{"compound": "ZrCl4", "space_group": "P2/c", "system": "-3% uniaxial strain along [010]", "method": "PBE0@PBE", "calculated Eg (direct) [eV]": 5.857}
{"compound": "Ti4WC5", "space_group": "R-3m, no. 166", "method": "GFN1-xTB (tight binding)", "mean atomic volume [Å3/atom]": 9.5}
{"compound": "CuZnSSe", "space_group": "P3m1", "system": "+1% biaxial strain in the (10-10) plane", "method": "SevenNet-l3i5 (machine-learned potential)", "mean atomic volume [Å3/atom]": 20.5}
{"compound": "FeCo3S8", "space_group": "R-3, no. 148", "method": "DFT (PBE)", "mean density of states in a window of roughly ±0.4 eV centred on EF [states/eV per atom]": 0.430, "DOS spin polarization near EF [%]": 61.76, "largest on-site spin moment [μB]": 0.842}
{"compound": "bismuth oxybromide", "space_group": "Pnma, no. 62", "system": "biaxial ε∥ = +2.25%, (001) plane", "method": "r²SCAN+D4", "effective mass of electrons [mₑ]": 0.62}
{"compound": "ZrMoS4", "space_group": "P-6m2, no. 187", "system": "fixed ZrMoSe4 cell", "method": "r²SCAN+rVV10", "calculated E_gap [eV]": 0.00}
{"compound": "purple plague (AuAl2)", "space_group": "Fm-3m", "system": "-0.5% uniaxial strain along [111]", "method": "LDA (VWN)", "mean density of states in a window of roughly ±0.2 eV centred on EF [states/eV per atom]": 0.307, "⟨vF⟩ [10⁵ m/s]": 10.85}
{"compound": "InAl5P3As3", "space_group": "Cm, no. 8", "method": "GFN1-xTB (tight binding)", "remark": "without LO-TO splitting", "highest-frequency Γ mode without LO–TO splitting [cm-1]": 416}
{"compound": "antimony telluride", "space_group": "R-3m, no. 166", "system": "uniaxial strain ε = +1.5% along [11-20]", "experiment": "unstrained Sb2Te3 (R-3m): density = 6.29 g/cm³ (solid at its melting point); unstrained Sb2Te3 (tetradymite, R-3m): a = 4.25, c = 30.3 Å (298 K)", "method": "PBE+D3(BJ)", "c-axis length [Å]": 29.64, "ρ_calc [g cm⁻³]": 6.582, "average nearest-neighbor distance [Å]": 3.034, "shortest Te–X distance (X in the first shell) [Å]": 3.004, "first-shell Te bond distance (max.) [Å]": 3.157, "average transverse strain [%]": -0.500}
{"compound": "Co5Pd2", "space_group": "C2/m, no. 12", "system": "biaxial ε∥ = -1.5%, (100) plane", "method": "DFT (PBEsol)", "cell parameter a [Å]": 8.525, "lattice parameter b [Å]": 2.541, "c-axis length [Å]": 7.457, "ρ_calc [g cm⁻³]": 10.46, "average nearest-neighbor distance [Å]": 2.426, "shortest Co–X distance (X in the first shell) [Å]": 2.343}
{"compound": "In3GaPAs3", "space_group": "Pmm2, no. 25", "system": "(001) in-plane biaxial strain of -3%, no out-of-plane cell relaxation", "method": "r2SCAN meta-GGA", "calculated E_gap [eV]": 0.76}
{"compound": "InSbSeTe2", "space_group": "R3m", "system": "on the lattice of BiSbSeTe2", "method": "optB88-vdW", "calculated E_gap [eV]": 0.23}
{"compound": "Mg2Cu4S3Se3", "space_group": "P3m1, no. 156", "method": "PET-MAD-S 1.6 (machine-learned potential)", "mean atomic volume [Å3/atom]": 20.4}
{"compound": "AlGe2TaO6", "space_group": "Fm-3m, no. 225", "method": "DFT-LDA", "enthalpy of formation [eV/atom]": -2.31}
{"compound": "InCuO", "space_group": "P4_322, no. 95", "method": "DFT-LDA", "remark": "doubtful: it includes the strain energy of another functional's geometry", "enthalpy of formation [eV/atom]": -0.54}
{"compound": "rock-salt MgS", "space_group": "Fm-3m", "system": "at 2.5 GPa", "experiment": "MgS (Fm-3m) at ambient pressure: a = 5.2 Å (298 K, X-ray powder diffraction), density = 2.68 g/cm³ (pycnometry)", "method": "DFT (PBE)", "cell parameter a [Å]": 5.169, "ρ_calc [g cm⁻³]": 2.711, "average nearest-neighbor distance [Å]": 2.585, "shortest Mg–X distance (X in the first shell) [Å]": 2.585, "first-shell Mg bond distance (max.) [Å]": 2.585, "volume strain εV [%]": -3.091}
{"compound": "fluorite-type magnesium fluoride", "experiment": "MgF2 (rutile, P42/mnm): electronic permittivity = 1.9", "method": "DFT (PBEsol)", "lowest zone-centre optic mode frequency (negative when imaginary) [cm-1]": 251.9, "⟨ε∞⟩": 2.171}
{"compound": "bcc iron", "space_group": "Im-3m, no. 229", "experiment": "a = 2.866 Å (α), density = 7.87 g/cm³ (α, bcc, 298 K)", "method": "DFT (PBEsol)", "cell parameter a [Å]": 2.786, "ρ_calc [g cm⁻³]": 8.581, "average nearest-neighbor distance [Å]": 2.412}
{"compound": "fluorite-type PtIn2", "experiment": "volume = 21.48 Å³/atom (diffraction)", "method": "PET-MAD-S 1.6 (machine-learned potential)", "mean atomic volume [Å3/atom]": 21.9}
{"compound": "ordered CdS0.5Se0.5", "space_group": "P3m1, no. 156", "method": "DFT-LDA", "lowest zone-centre optic mode frequency (negative when imaginary) [cm-1]": 34.78}
{"compound": "wurtzite zinc selenide", "space_group": "P6_3mc, no. 186", "system": "biaxial ε∥ = +1%, (0001) plane", "method": "PET-MAD-S 1.6 (machine-learned potential)", "ΔE vs. the undeformed cell [meV per atom]": 1.723, "average of the two in-plane principal stresses (tension taken as positive) [GPa]": 1.197}
{"compound": "CaCo2Ge2", "space_group": "I4/mmm, no. 139", "experiment": "a = 4, c = 10.33 Å", "method": "DFT (PBEsol)", "ρ_calc [g cm⁻³]": 6.431, "average nearest-neighbor distance [Å]": 2.459, "cell parameter a [Å]": 3.915, "c-axis length [Å]": 10.21, "⟨dNN⟩ (Co site, 4-fold coordination) [Å]": 2.305}
{"compound": "Cs2HgTiF6", "space_group": "Fm-3m", "system": "at 3 GPa", "method": "WC", "calculated E_gap [eV]": 1.84}
{"compound": "W5Ge3", "space_group": "P63/mcm", "system": "-1% biaxial strain in the (10-10) plane", "method": "SevenNet-0 (machine-learned potential)", "mean atomic volume [Å3/atom]": 15.6}
{"compound": "Co2Cu", "space_group": "I4/mcm, no. 140", "system": "under 6 GPa pressure", "method": "DFT (PBE)", "mean density of states in a window of roughly ±0.2 eV centred on EF [states/eV per atom]": 1.108, "DOS spin polarization near EF [%]": -71.31, "largest on-site spin moment [μB]": 1.678}
{"compound": "Li2BiSbS4", "space_group": "Pmma, no. 51", "system": "under 1.5 GPa pressure", "method": "r2SCAN meta-GGA", "remark": "doubtful", "shortest S–X distance (X in the first shell) [Å]": 2.661, "first-shell S bond distance (max.) [Å]": 2.853}
{"compound": "YAl2N3", "space_group": "P3m1, no. 156", "method": "CHGNet 0.3.0+D3(BJ) (machine-learned potential)", "lowest zone-centre optic mode frequency (negative when imaginary) [cm-1]": 69.92}
{"compound": "CuZn3", "space_group": "P63/mmc", "method": "DFT (PBE)", "cell parameter a [Å]": 5.466, "c-axis length [Å]": 4.278, "ρ_calc [g cm⁻³]": 7.790, "average nearest-neighbor distance [Å]": 2.642}
{"compound": "ordered Na2S0.5Se0.5", "space_group": "P4/mmm, no. 123", "system": "biaxial ε∥ = +1%, (001) plane", "method": "AM05", "remark": "doubtful", "hole effective mass (harmonic mean over directions) [mₑ]": 0.870}
{"compound": "IrPdGeSi", "space_group": "Pm, no. 6", "method": "r2SCAN meta-GGA", "enthalpy of formation [eV/atom]": -0.53}
{"compound": "Ta3Al2C3Si2", "space_group": "R3m, no. 160", "method": "PET-OMAD-S (machine-learned potential)", "enthalpy of formation [eV/atom]": -0.35}
{"compound": "cobalt monoboride", "space_group": "Pnma, no. 62", "method": "DFT (PBE)", "remark": "doubtful", "mean density of states in a window of roughly ±0.2 eV centred on EF [states/eV per atom]": 0.211}